DFT results

DFT-PBE run on MgZnSe2 [P3m1], +1.5% uniaxial strain along [0001] finished: calculated energy gap = 1.5 eV
DFT-PBE run on ordered CdSe₀.₅Te₀.₅ [R3m, No. 160], (0001) biaxial strain, ε = +1.2% finished: strain perpendicular to the (0001) plane = -0.935 %
GW (G₀W₀@PBE) run on stishovite (SiO2) [P42/mnm] finished: calculated energy gap = 7.9 eV; vs observed: optical gap = 8.75 eV (single crystal, 290 K, optical absorption threshold)
DFT-PBEsol run on GaInAsSb [C2/m, No. 12], at 4 gigapascals finished: calculated energy gap = 0.0 eV